First-principles data

LaPbAlNbO6 (F-43m), biaxially strained by +2% in the (111) plane by rSCAN => density of states within about 0.2 eV of the Fermi level 0.486 states/eV per atom
HfZrGe2O8 (Pmm2) by GGA-PBEsol => density 7.191 g/cm³, mean distance to the nearest neighbour 1.943 Å, lattice constant a 3.358 Å, lattice constant b 3.489 Å, lattice constant c 10.70 Å, mean distance from the Ge site to its 4 nearest neighbours 1.908 Å
Zn5STe4 (R3m) by Stillinger-Weber (force field) => volume 26.5 Å³ per atom
Pb2HgS3 (Immm) by LDA => formation energy -0.45 eV per atom
NiAs-type PtSn, [1-100] axis strained uniaxially by +1% by GGA-PBEsol => density of states within about 0.2 eV of the Fermi level 0.367 states/eV per atom, mean Fermi velocity 9.699 10⁵ m/s, energy relative to the unstrained cell 0.479 meV/atom, uniaxial stress, positive in tension 0.794 GPa
Sr2HfSnO6 (P4/mmm), under 10 GPa by GLLB-SC => hole mass (harmonic mean over directions) 1.521 m_e
SnGeSeTe (Pmc21), biaxially strained by -1% in the (100) plane by r2SCAN+rVV10 => mean electron effective mass 0.22 electron masses
SrVSb2 (I4/mmm) by GGA-PBEsol (remark: not the ground state) => net magnetic moment 0.13 μB per atom
WRu (P4/mmm) by GGA-PBEsol => density 16.25 g/cm³, mean distance to the nearest neighbour 2.732 Å, lattice constant a 2.760 Å, lattice constant c 3.823 Å, mean distance from the W site to its 14 nearest neighbours 2.896 Å
1T-iridium ditelluride, biaxially strained by -1.5% in the (11-20) plane by r2SCAN+D3(BJ) => volume 23.8 Å³ per atom [lab value: unstrained IrTe2 (C2): volume = 23.77 Å³/atom (100 K, diffraction)]
In2AlSb3 (P3m1), keeping the Ga2AlSb3 lattice by GGA-PBE => lowest optical phonon at the zone centre (negative if imaginary) 13.74 cm⁻¹
Zn2VSeO7 (P21) by PBE+U => largest spin moment on one atom 0.250 μB
SrZn2As2 (P-3m1) by GGA-PBEsol => calculated smallest direct gap 0.332 eV
InAl4P2As3 (R3m), [0001] axis strained uniaxially by -1% by GGA-PBEsol => mean transverse strain 0.227 %
Ga2SeS (P63mc) by r²SCAN => hole mass (harmonic mean over directions) 0.362 m_e
Ge2HfZrO6 (I4mm), under 6 GPa by r²SCAN => hole mass (harmonic mean over directions) 0.664 m_e
YNbO4 (yttrium orthoniobate) (P2/c), initial space group Pc by GGA-PBEsol (remark: doubtful: it includes the strain energy of another functional's geometry) => formation energy -3.27 eV per atom
NaMgHI2 (P2/m) by SevenNet-0+D3(BJ) (machine-learned potential) => volume 24.4 Å³ per atom
α-LiGaO2 (R-3m) by PET-OMat-S (machine-learned potential) (remark: without LO-TO splitting) => highest zone-center phonon frequency 559 cm⁻¹
KF (potassium fluoride) (Fm-3m), +2.4% biaxial strain in (001), no Poisson relaxation by r²SCAN => mean distance to the nearest neighbour 2.658 Å, shortest distance from F to its first shell of neighbours 2.658 Å, longest distance from F to its first shell of neighbours 2.722 Å
wurtzite aluminium arsenide, +4.5% shear, axes [0001] and [11-20] by GFN1-xTB (tight binding) => energy relative to the unstrained cell 3.038 meV/atom, shear stress 0.995 GPa
TaNb3N4 (R-3m) by r²SCAN => density of states within about 0.2 eV of the Fermi level 0.438 states/eV per atom
AgY2Ge2 (P4/mbm) by PET-OMat-S (machine-learned potential) => formation energy -0.73 eV per atom
Ba2TiPbO6 (P4/mmm), at 5 GPa by RPBE (remark: doubtful: the gap is so narrow that the bands may be crossed or inverted) => calculated band gap 0.10 eV
Nb2AsP (Imm2), [010] axis strained uniaxially by +3% by PET-OMAD-S (machine-learned potential) => volume 16.5 Å³ per atom
WRh (Pm-3m) by rev-vdW-DF2 => formation energy 0.38 eV per atom
WMoSTe3, 2D sheet by GGA-PBEsol => mean in-plane Young's modulus of the sheet 101.3 N/m
perovskite potassium trifluoronickelate, [110] axis strained uniaxially by -2.4% by mBJ => net magnetic moment 0.00 μB per atom
NiCdZn2 (P4/mmm) by PET-OMat-S (machine-learned potential) => volume 15.3 Å³ per atom
MgZn5S6 (Cm), under 2 GPa by GGA-PBE => calculated smallest direct gap 2.323 eV
Cd2HfSnO6 (R3) by GGA-PBE => calculated smallest direct gap 1.781 eV
SnGe3 (P3m1) by GFN1-xTB (tight binding) => lowest optical phonon at the zone centre (negative if imaginary) 28.75 cm⁻¹